We ran HSE06 on alpha-bismuth monoiodide (C2/m) and found that its calculated band-gap energy is 1.2 eV. Experiment gives it a band gap of 0.17 eV (roughly, a direct gap, at 80 K, by angle-resolved photoemission, on a single crystal).

We ran r2SCAN on Sc2RuCu (P4/mmm) and found that its volume per atom is 17 Å³ per atom.

When MnAl (Pmma) is calculated with r2SCAN, the imaginary part of the interband dielectric function at 0.5 eV is 56, the imaginary part of the interband dielectric function at 0.75 eV is 36, the imaginary part of the interband dielectric function at 1 eV is 40, the imaginary part of the interband dielectric function at 1.25 eV is 37, the imaginary part of the interband dielectric function at 1.5 eV is 31 and the imaginary part of the interband dielectric function at 2 eV is 23.

We ran r2SCAN+U on nickel tungstate (C2/m) and found that its modulus of rigidity is 55.6 GPa, its modulus of elasticity is 148 GPa, its Poisson ratio (ν) is 0.33, its ρ_calc is 6.84 g/cm3, its B is 145 GPa and its universal elastic anisotropy (A_U) is 0.44. Measurements on NiWO4 (monoclinic wolframite, P2/c) find a bulk modulus of 137 GPa (powder, high-pressure synchrotron XRD).

We ran r2SCAN on K2RuO3(OH)2 (P212121) and found that its Néel transition temperature is 4.4 K, its mean-field ordering temperature is 6.0 K, its Θ_CW is -0.53 K, its magnon band width is 2.2 meV and its fastest spin-wave speed is 0.58 km/s.

When Ni2PtSe4 (Fd-3m) is calculated with r2SCAN, the principal component of the electric field gradient at the nickel site is -1.28 ×10²¹ V/m², the asymmetry parameter of the electric field gradient at Ni is 0.00, the magnitude of the Ni quadrupole coupling constant is 5.02 MHz, the max. NQR freq. (Ni) is 2.51 MHz, the principal component of the electric field gradient at the platinum site is 0.00 ×10²¹ V/m² and the principal component of the electric field gradient at the selenium site is 9.10 ×10²¹ V/m².

We ran r2SCAN on La4RhPtAu2 (P2/m) and found that its NN La–Rh separation is 2.92 Å, its NN La–Pt separation is 2.97 Å and its NN La–Au separation is 3.12 Å.

When Fr2CoSe2 (Ibam) is calculated with r2SCAN+rVV10, the average Bader volume of Fr is 43.7 Å3, the average Bader volume of Co is 13.8 Å3 and the average Bader volume of Se is 38.6 Å3.

We ran r2SCAN+U+rVV10 on C4H6CoO6 (P21/c) and found that its elastic stiffness constant C46 is -9.6 GPa.

We ran r2SCAN on MgCoSi (Pnma) and found that its 400–700 nm absorption cross section per volume of a sphere in water in the small-particle limit is 16 μm²/μm³ and its 700–1350 nm absorption cross section per volume of a sphere in water in the small-particle limit is 5.2 μm²/μm³.

When Ba2MgSn3 (Cm) is calculated with r2SCAN, the absorptance averaged over the solar spectrum in the opaque limit is 53 %, the VLT (10 nm film) is 26 %, the width of the photon-energy range with hyperbolic dispersion is 0.00 eV and the mean imaginary dielectric constant ε₂ due to interband transitions at wavelengths of 800 to 2500 nm is 16.

We ran r2SCAN+rVV10 on C20H12Cl2N2 (P-1) and found that its formation energy per atom is 0.0 eV atom⁻¹.

We ran r2SCAN on CeSnOS2 (P4/nmm) and found that its J_s is 0.067 T and its spin polarisation P(E_F) is 75 %.

When Y3SbO3 (C2/m) is calculated with HSE06, the calculated band-gap energy is 0.9 eV.

We ran r2SCAN+U on MgMnTaO6 (P42nm) and found that its formation energy per atom is -2.4 eV atom⁻¹.

We ran r2SCAN on K3LiCu2F9 (P-3m1) and found that its net magnetization is 0.0 μB/atom.